Calculated properties

monoclinic Sn2O3 (space group C2/m, no. 12) was studied in rVV10, where its volume equals 16.1 Å^3/atom. Within GLLB-SC, wurtz-stannite CdCu2SiS4 (+1.5% strain along [010], no Poisson relaxation) is found to have a calculated smallest valence-to-conduction band gap at the same k-point of 2.577 eV. Measurements on unstrained CdCu2SiS4 (orthorhombic, Pmn21) find a band gap of 2.45 eV. tetragonal B2NP (space group P-4m2, no. 115) (+2% (001) biaxial strain, out-of-plane dimension fixed) was studied in r²SCAN, where its mean nearest-neighbor separation equals 1.764 angstrom, its shortest N–X distance (X in the first shell) equals 1.717 angstrom and its distance from N to its farthest first-shell neighbor equals 1.717 angstrom. tetragonal AgLi2NaI4 (space group I-42m, no. 121) (ε_[110] = -4.5%, uniaxial) was studied in TPSSh, where its calculated smallest valence-to-conduction band gap at the same k-point equals 4.022 eV. orthorhombic GaInNSb (space group Pmn2_1, no. 31) was studied in r²SCAN, where its lattice constant a equals 3.878 angstrom, its lattice constant b equals 6.822 angstrom, its c equals 6.414 angstrom, its calculated density equals 6.269 g/cm³ and its mean nearest-neighbor separation equals 2.179 angstrom. Within r²SCAN, tetragonal ordered Sr0.5Ca1.5Zn (space group P4mm, no. 99) is found to have a lattice constant a of 3.770 angstrom, a c of 13.51 angstrom, a calculated density of 2.929 g/cm³ and a mean nearest-neighbor separation of 3.200 angstrom. Within PBEsol, Ti2Rh (space group I4/mmm) is found to have a D(E) averaged from about 0.2 eV below to about 0.2 eV above EF of 0.468 states/eV per atom, a Fermi-surface average of vF of 4.161 10⁵ m/s, a polarization-averaged intraband plasma energy of 4.039 eV, a free-carrier plasma energy in the ab plane of 4.344 eV, an intraband plasma frequency ωp (E ∥ c) of 3.348 eV and a bulk resistivity × MFP, directional mean of 14.32 10⁻¹⁶ Ω m². Within optB86b-vdW, VMnAl2 (space group F-43m) (-2% uniaxial strain along [110]) is found to have a calculated smallest valence-to-conduction band gap at the same k-point of 0.529 eV. Within EAM (force field), rhombohedral W4Ta (space group R-3m, no. 166) (+2% isotropic strain within the (11-20) plane) is found to have a volume of 16.6 Å^3/atom. Within PBEsol, orthorhombic GeGa2O4 (space group Ama2, no. 40) (+2% isotropic strain within the (010) plane) is found to have a low-frequency dielectric constant of 10.5. Within BLYP, hexagonal Ga3Au2Ca (space group P6/mmm, no. 191) is found to have a D(E) averaged from about 0.2 eV below to about 0.2 eV above EF of 0.389 states/eV per atom. Within MVS, monoclinic PtTi2HfS8 (space group C2/m, no. 12) is found to have an electron band mass of 0.48 m_e. 1T-HfS2 was studied in PBE0, where its calculated bandgap equals 2.71 eV. In experiments on it, the band gap is 1.96 eV (n-type). Within HSE06, tetragonal CuSiP2 (space group I-42d, no. 122) is found to have a D(E) averaged from about 0.2 eV below to about 0.2 eV above EF of 0.459 states/eV per atom. CrVO4-type VInO4 (ε_[100] = -1.6%, uniaxial) was studied in r²SCAN, where its volume equals 13.5 Å^3/atom. In the lab, unstrained VInO4 (Cmcm) shows a volume of 13.53 Å³/atom (diffraction). TaRu3Ge2 (space group P4/mmm) (+1.6% uniaxial strain along [001]) was studied in PBEsol, where its lattice constant a equals 2.976 angstrom, its c equals 9.604 angstrom, its calculated density equals 12.29 g/cm³, its mean nearest-neighbor separation equals 2.604 angstrom, its shortest Ge–X distance (X in the first shell) equals 2.563 angstrom and its distance from Ge to its farthest first-shell neighbor equals 2.610 angstrom. CuVO3 (space group Cmcm) was studied in HSE06 (remark: without LO-TO splitting), where its highest Γ-point phonon frequency equals 1041 1/cm. Within PBEsol, monoclinic CdAg2SiSe3Te (space group Cm, no. 8) (+1.5% isotropic strain within the (100) plane) is found to have a lowest zone-center optical phonon frequency (negative if imaginary) of 26.66 1/cm. Mg2Y (space group Fd-3m) was studied in mBEEF, where its calculated bandgap equals 0.00 eV. Within PBEsol, NbRhPb (space group F-43m) is found to have a second-order elastic constant C44 of 53.44 GPa, a Poisson's ratio (Voigt–Reuss–Hill average) of 0.346, a polycrystalline P-wave velocity of 4.577 km/s, a polycrystalline transverse sound velocity of 2.218 km/s and an elastic Debye temperature θD of 273.3 K. tetragonal RbCl2 (space group I4/mmm, no. 139) was studied in WC, where its calculated bandgap equals 2.57 eV. monoclinic FeMn2CrSc2 (space group C2/m, no. 12) was studied in MACE-MPA-0 (machine-learned potential), where its lowest zone-center optical phonon frequency (negative if imaginary) equals 108.5 1/cm. rhombohedral SbP3 (space group R3, no. 146) was studied in PBEsol, where its volume equals 21.5 Å^3/atom. Within r2SCAN-L, hexagonal Zr2Hf3Sc (space group P-62m, no. 189) is found to have a volume of 22.9 Å^3/atom. Within r²SCAN, trigonal Al2InP3 (space group P3m1, no. 156) is found to have a lattice constant a of 3.967 angstrom, a c of 9.741 angstrom, a calculated density of 3.273 g/cm³, a mean nearest-neighbor separation of 2.391 angstrom, a shortest P–X distance (X in the first shell) of 2.351 angstrom and a distance from P to its farthest first-shell neighbor of 2.553 angstrom. Pb2Sn2CdTe5 (space group P3m1) was studied in HSE06, where its calculated smallest valence-to-conduction band gap at the same k-point equals 1.160 eV and its orientationally averaged effective hole mass (harmonic average) equals 0.537 m_e. Within PET-MAD-S 1.6+D3(BJ) (machine-learned potential), trigonal AgYS2 (space group P3m1, no. 156) is found to have an arithmetic mean of the Voigt and Reuss shear moduli of 17.04 GPa, an isotropic Young's modulus in the Voigt–Reuss–Hill (VRH) scheme of 47.06 GPa, a second-order elastic constant C11 of 111.3 GPa, a second-order elastic constant C12 of 44.61 GPa, a second-order elastic constant C13 of 45.64 GPa and a second-order elastic constant C33 of 99.32 GPa. Within MACE-MPA-0 (machine-learned potential), FeIr2Mg3 (space group P4/mmm) (remark: not the ground state) is found to have a formation energy per atom of -0.10 eV per atom. orthorhombic RuAsP (space group Pmn2_1, no. 31) was studied in TPSS, where its orientationally averaged effective hole mass (harmonic average) equals 0.305 m_e. Within TASK, orthorhombic MoNb2O8 (space group Cmm2, no. 35) (remark: doubtful) is found to have an electron band mass of 1.60 m_e. hexagonal Al3Ag2La (space group P6/mmm, no. 191) was studied in MS-PBEl, where its D(E) averaged from about 0.2 eV below to about 0.2 eV above EF equals 0.287 states/eV per atom. Within rev-vdW-DF2, monoclinic Sn3TiS6Se2 (space group C2/m, no. 12) is found to have a volume of 24.1 Å^3/atom.